Computed values

When Co3Ga2Sn [Cmmm] is calculated with r²SCAN (remark: the magnetic order is undecided), the largest atomic moment is 1.45 μB, the magnetisation is 0.00 T, the size of the spin polarisation at Fermi level is 0.0 % and the lead of parallel spins over the best other order is -51 meV per magnetic atom.
When Mn3Co2RhAs3 (manganese cobalt rhodium arsenide) [Amm2, no. 38] is calculated with r²SCAN, the largest atomic moment is 3.80 μB, the magnetisation is 0.91 T and the size of the spin polarisation at Fermi level is 22 %.
When MnGeO4 [P21/c] is calculated with r2SCAN+U, the largest atomic moment is 2.58 μB, the magnetisation is 0.00 T and the lead of parallel spins over the best other order is -19 meV per magnetic atom.
When MnVReO7 (manganese vanadium rhenium oxide) [R3, no. 146] is calculated with r2SCAN+U, the largest atomic moment is 4.05 μB, the magnetisation is 0.00 T and the lead of parallel spins over the best other order is -3.2 meV per magnetic atom.
When FeP2O4F4 [C2] is calculated with r2SCAN+U, the largest atomic moment is 3.37 μB, the magnetisation is 0.00 T and the lead of parallel spins over the best other order is -2 meV per magnetic atom.
We ran r2SCAN+rVV10 on Fe2Al2O5(OH)3 [Pm] and found that its largest atomic moment is 3.79 μB, its magnetisation is 0.00 T and its lead of parallel spins over the best other order is -110.9 meV per magnetic atom.
We ran r2SCAN+U on FeO4P [P6_3, no. 173] and found that its largest atomic moment is 3.85 μB, its magnetisation is 0.00 T and its lead of parallel spins over the best other order is -16 meV per magnetic atom. When FeO4P (Pnma) is measured, the ordered moment is 4.15 μB (for Fe, at 2 K, by neutron diffraction, on a powder).
We ran r2SCAN+U+rVV10 on MnO3Te [Pnma, no. 62] and found that its largest atomic moment is 4.25 μB, its magnetisation is 0.00 T and its lead of parallel spins over the best other order is -20 meV per magnetic atom.
When LaAc3Fe4O12 (lanthanum actinium iron oxide) [Pm, no. 6] is calculated with PBE+U, the largest atomic moment is 3.82 μB, the magnetisation is 0.00 T and the lead of parallel spins over the best other order is -286 meV per magnetic atom.
When Rb7Fe2F11 (rubidium iron fluoride) [I4/mmm, no. 139] is calculated with r2SCAN+U (remark: the magnetic order is undecided), the largest atomic moment is 3.45 μB and the magnetisation is 0.00 T.
We ran r2SCAN+U on Sr2CoO4 (strontium cobalt oxide) [Cmmm, no. 65] (remark: the magnetic order is undecided) and found that its largest atomic moment is 2.78 μB, its magnetisation is 0.38 T and its lead of parallel spins over the best other order is 1 meV per magnetic atom.
We ran r2SCAN+U on Fe3TiO6 (iron titanium oxide) [P1, no. 1] and found that its largest atomic moment is 3.94 μB, its magnetisation is 0.68 T and its lead of parallel spins over the best other order is -78 meV per magnetic atom.